Zn2SeTe in R3m / PBEsol+D3 / calculated smallest direct gap: 0.590 eV [lab value: ZnSe0.5Te0.5 (alloy, F-43m): band gap 2.3 eV]
InAlP2 in P-4m2 / r2SCANh / calculated smallest direct gap: 2.252 eV [lab value: In0.5Al0.5P (zincblende random alloy, F-43m): smallest direct gap 2.6 eV (film, low-temperature optical absorption)]
Na2TeCl4I2 in I4/m / DFT-HSE06 / calculated smallest direct gap: 1.727 eV
Cd5SnS5Te in P3m1, on the lattice of Pb5SnS5Te / DFT-PBEsol / calculated smallest direct gap: 0.782 eV
TlAlPAs in Cc / DFT-HSE06 / calculated smallest direct gap: 1.138 eV
HgF in I4/mmm, under 2 GPa / HSE06+D3 / calculated smallest direct gap: 3.593 eV
CdZnTe2 in P3m1, keeping the MgZnTe2 lattice / DFT-r2SCAN / calculated smallest direct gap: 1.304 eV
CaCdSi in F-43m / DFT-HSE06 / calculated smallest direct gap: 1.331 eV
Li4SrSb2 in R-3m, +4.5% shear, axes [1-100] and [0001] / DFT-HSE06 / calculated smallest direct gap: 2.037 eV / energy relative to the unstrained cell: 2.933 meV/atom / shear stress: 0.895 GPa
Sn5S2SeTe2 in C2/m, keeping the Pb5S2SeTe2 lattice / DFT-HSE06 / calculated smallest direct gap: 0.327 eV
BaSr3SbBr5 in Imm2, (010) in-plane biaxial strain of -0.8% / DSH / calculated smallest direct gap: 2.899 eV
LiMgVO4 in Cmcm / DFT-PBEsol / calculated smallest direct gap: 3.535 eV [lab value: band gap 3.43 eV (powder, UV-Vis diffuse reflectance)]
Cs2PbGeBr6 in R-3, under 3 GPa / rVV10 / calculated smallest direct gap: 0.864 eV
Cs2MgH4 in I4/mmm, (100) in-plane biaxial strain of +2.4% / DFT-HSE06 / calculated smallest direct gap: 4.164 eV
SiC in P42/mnm / GAM / calculated smallest direct gap: 3.357 eV [lab value: SiC (cubic, F-43m): smallest direct gap 6.0 eV (300 K)]
HfNF in R-3m / r2SCAN+rVV10+SOC / calculated smallest direct gap: 2.825 eV
CuRhO2 in P63/mmc / LDA+U / calculated smallest direct gap: 0.899 eV
AlSiS in R-3m, (0001) in-plane biaxial strain of -0.75% / HSE06+D3(BJ) / calculated smallest direct gap: 2.272 eV
LaGeN2F in Cmcm, -1.6% uniaxial strain along [100] / DFT-HSE06 / calculated smallest direct gap: 2.636 eV / energy relative to the unstrained cell: 1.582 meV/atom / uniaxial stress, positive in tension: -2.013 GPa
Ca2PdO4 in Cmmm / SCAN+rVV10 / calculated smallest direct gap: 1.791 eV
GaAl2Sb3 in I-4m2 / evGW@r2SCAN (remark: doubtful: the pseudopotential, basis or grid may have caused an error) / calculated smallest direct gap: 1.548 eV
Hg3S2Se in C2/c, keeping the Pb3S2Se lattice / r2SCAN+rVV10 / calculated smallest direct gap: 0.426 eV
Cs2TeF4Cl2 in I4/mmm / optB88-vdW / calculated smallest direct gap: 2.998 eV
wurtzite InP in P63mc, -4.5% biaxial strain in the (10-10) plane, other dimensions held / GW (G₀W₀@r2SCAN) / calculated smallest direct gap: 1.819 eV [lab value: InP (P63mc): band gap 1.42 eV (nanostructure, 300 K, photoluminescence)]
TlBiS2 in R3m, keeping the TlBiSe2 lattice / DFT-PBEsol / calculated smallest direct gap: 0.875 eV [lab value: unstrained TlBiS2 (R-3m): band gap 0.4 eV]
Cs2CaCd2S4 in C2/m, +2.4% uniaxial strain along [100] / DFT-r2SCAN / calculated smallest direct gap: 2.467 eV
AlInW2O8 in P-3m1 / MGGAC / calculated smallest direct gap: 4.515 eV
In3Al3Sb2As4 in P3m1, -1% biaxial strain in the (11-20) plane / DFT-HSE06 / calculated smallest direct gap: 0.895 eV / energy relative to the unstrained cell: 2.144 meV/atom / mean in-plane stress, positive in tension: -1.246 GPa
LiRbKAs in F-43m / SCAN / calculated smallest direct gap: 0.604 eV
SrSc2TiO6 in P-3m1, keeping the SrSc2HfO6 lattice / DD-r2SCANH / calculated smallest direct gap: 3.996 eV
Ac2SH4 in R-3m / DSH / calculated smallest direct gap: 4.101 eV
BClBrI in P21/m, under 3 GPa / RS-DDH / calculated smallest direct gap: 5.084 eV